First-principles data

compound  symmetry  case  theory  result  experimental value
(11-20)-oriented rhombohedral AgAlSe2 surface  R-3m  3.7 Å film  HSE06 hybrid DFT  calculated E_g (direct) 3.572 eV  bulk AgAlSe2 (chalcopyrite, I-42d): band gap = 2.55 eV
(100)-oriented monoclinic KRbS4Sb2 surface  C2  15.2 Å film  DFT (PBEsol)  calculated E_g (direct) 1.585 eV  -
triclinic BH3Na  P-1  -  TM  calculated E_g (direct) 4.772 eV  -
KNaPdSe2  Cmc21  -  HSE06 hybrid DFT  calculated E_g (direct) 2.345 eV; directional harmonic mean hole mass ⟨1/m_h*⟩⁻¹ 1.137 m0  -
(100)-oriented tetragonal ScTe4 surface  P4/mcc  12.6 Å film  HISS+SOC  calculated E_g (direct) 1.182 eV  -
In3Al2N2P3  Imm2  -  HSE06 hybrid DFT  calculated E_g (direct) 1.026 eV  -
CdSiPAs  Cc  (010) surface, 12.2 Å film  HISS  calculated E_g (direct) 1.949 eV  -
(010)-oriented monoclinic Cd3MgSSe3 surface  Cm  10.6 Å film  r2SCAN meta-GGA  calculated E_g (direct) 2.210 eV  -
(001)-oriented orthorhombic BiClF2 surface  Cmcm  7.2 Å film  HSEsol  calculated E_g (direct) 4.612 eV  -
(100)-oriented orthorhombic Mg3S2Se surface  Immm  3.7 Å film  DFT (PBEsol)  calculated E_g (direct) 2.016 eV  -
monoclinic O8Sr2Zr3  C2/m  -  r2SCAN meta-GGA  calculated E_g (direct) 4.643 eV  -
(001)-oriented monoclinic AgBO2 surface  C2/c  5.7 Å film  HSE06 hybrid DFT  calculated E_g (direct) 4.006 eV  -
CoPTe  Pca21  (010) surface, 11.6 Å film  TM  calculated E_g (direct) 0.496 eV  -
rhombohedral At2Pb  R-3m  nanosheet, 2 layers  HISS+SOC  calculated E_g (direct) 1.180 eV  -
(010)-oriented monoclinic Al2As4Ga3P surface  Cm  6.0 Å film  WC  calculated E_g (direct) 0.580 eV  -
monoclinic S3Se3TiZr2  Cm  nanosheet, 2 layers  HSE06+D3  calculated E_g (direct) 1.047 eV  -
trigonal Ga2Mg2S5  P-3m1  -  HSE06+D3  calculated E_g (direct) 2.442 eV; directional harmonic mean hole mass ⟨1/m_h*⟩⁻¹ 0.815 m0  -
(100)-oriented orthorhombic GaIn4P4Sb surface  Imm2  8.4 Å film  r2SCAN meta-GGA  calculated E_g (direct) 0.870 eV  -
(100)-oriented tetragonal Li2Se4SnSr surface  I-42m  3.5 Å film  HSE06 hybrid DFT  calculated E_g (direct) 2.912 eV  -
InSbSe  Cm  sheet, 1 layer  HSE03  calculated E_g (direct) 2.144 eV  -
(100)-oriented tetragonal Br2Li4O surface  I4/mmm  9.7 Å film  HSE12s  calculated E_g (direct) 5.250 eV  -
(010)-oriented monoclinic Pb2SeTe surface  C2/m  11.1 Å film  HSE06 hybrid DFT  calculated E_g (direct) 0.821 eV  bulk PbSe0.5Te0.5 (alloy, Fm-3m): band gap = 0.3 eV (300 K, optical gap)
(110)-oriented orthorhombic Ge2Si surface  Cmc2_1  11.8 Å film, hydrogen-capped  HSE06 hybrid DFT  calculated E_g (direct) 2.016 eV; surface energy referenced to the bulk and molecular H2 0.253 J/m^2  -
(100)-oriented tetragonal AgLuTe2 surface  P-42_1m  13.7 Å film  HSE06 hybrid DFT  calculated E_g (direct) 1.565 eV  -
(010)-oriented orthorhombic CdO2Zn surface  Pna2_1  13.7 Å film  DFT (PBEsol)  calculated E_g (direct) 0.548 eV  -
(010)-oriented orthorhombic CNa surface  Immm  13.5 Å film  HLE17  calculated E_g (direct) 4.313 eV  -
cubic F3Sn  Fm-3m  -  HSEsol  calculated E_g (direct) 4.881 eV  -
BaMg2O3  Immm  -  HSE06 hybrid DFT  calculated E_g (direct) 4.928 eV  -
(001)-oriented tetragonal CaO5Sr4 surface  I4/m  7.6 Å film  HSE06 hybrid DFT  calculated E_g (direct) 3.562 eV  -
(010)-oriented monoclinic SeSr6Te5 surface  C2/m  13.9 Å film  GW (G0W0 from PBEsol)  calculated E_g (direct) 3.058 eV  -
KSrRhH6  F-43m  (110) surface, 8.1 Å film  DFT (PBEsol)  calculated E_g (direct) 2.819 eV  -
(11-20)-oriented trigonal NaRhS2 surface  P-3m1  7.2 Å film  HSE06 hybrid DFT  calculated E_g (direct) 1.415 eV  -